According to PBE, zincblende aluminium phosphide [F-43m] has a B0 of 82 GPa. As measured, it has a bulk modulus of 95 GPa.

At the PBE level, aluminium nitride [Fm-3m] shows a B0 of 254 GPa. Measurements on it find a bulk modulus of 295 GPa (powder, diamond anvil cell equation of state).

According to MACE-MPA-0 (machine-learned potential), BaCaCr2O6 [P4/mmm] (remark: not the ground state) has a B0 of 141 GPa.

At the PBEsol level, Cu2AlGaO4 [P-3m1] shows a B0 of 178 GPa.

At the MACE-MPA-0 (machine-learned potential) level, CuZnO2 [P3m1] shows a B0 of 126 GPa.

At the PET-OMat-S (machine-learned potential) level, W2CoNi [Pmmm] shows a B0 of 253 GPa.

According to PET-OMat-S (machine-learned potential), stishovite (SiO2) [P42/mnm] has a B0 of 266 GPa. When it is measured, the bulk modulus is 313 GPa (stishovite).

According to PET-MAD-S 1.6 (machine-learned potential), ZnN4H8Br2 [C2/m] has a B0 of 24 GPa.

According to MACE-MPA-0 (machine-learned potential), ordered Ge0.1Si0.9 [R3m] has a B0 of 84 GPa.

According to LDA, tantalum mononitride [P63/mmc] has a B0 of 372 GPa. When TaN (phase not stated) is measured, the bulk modulus is 288 GPa.

According to LDA, rocksalt zirconium mononitride [Fm-3m] has a B0 of 285 GPa. In the lab, it shows a bulk modulus of 248 GPa.

At the PBEsol level, PtAu [Pm-3m] shows a B0 of 224 GPa.

At the r²SCAN level, ordered Ge0.125Si0.875 [I-42m] shows a B0 of 95 GPa.

According to SevenNet-0 (machine-learned potential), CoRh2Ni3Al6 [Pmm2] has a B0 of 160 GPa.

At the PET-OMat-S+D3(BJ) (machine-learned potential) level, ScSb3Se4Te2 [R3m] shows a B0 of 37 GPa.

According to SevenNet-0 (machine-learned potential), monoclinic hafnium dioxide [P21/c] has a B0 of 169 GPa. When it is measured, the bulk modulus is 195 GPa (X-ray diffraction under pressure).

At the MACE-MPA-0 (machine-learned potential) level, InGa3AlSbAs4 [Cm] shows a B0 of 56 GPa.

According to PBE+D3(BJ), indium(II) sulfide [P63/mmc] (constrained to the InSe lattice) has a B0 of 11 GPa.

According to PET-OMat-S (machine-learned potential), Nb2Ru3Ag [R-3m] has a B0 of 214 GPa.

At the CHGNet 0.3.0 (machine-learned potential) level, diamond (carbon) shows a B0 of 318 GPa. Measurements on it find a bulk modulus of 420 GPa (diamond, single crystal).

According to SevenNet-l3i5 (machine-learned potential), Mn3Co3GaSi [P4mm] (remark: doubtful: it relaxed to a cell whose proportions differ from the given one's by over 8%) has a B0 of 214 GPa.

According to PET-OMat-S (machine-learned potential), Sc2MnO3S [P-6m2] (remark: doubtful: it relaxed to a cell whose proportions differ from the given one's by over 8%) has a B0 of 47 GPa.

According to GFN1-xTB (tight binding), HfSi5N8 [Pm] has a B0 of 163 GPa.

According to PET-OMat-S+D3(BJ) (machine-learned potential), bismuth trisulfide [R-3m] has a B0 of 36 GPa. In experiments on Bi2S3 (Pnma), the bulk modulus is 36.6 GPa (pressure-volume equation of state).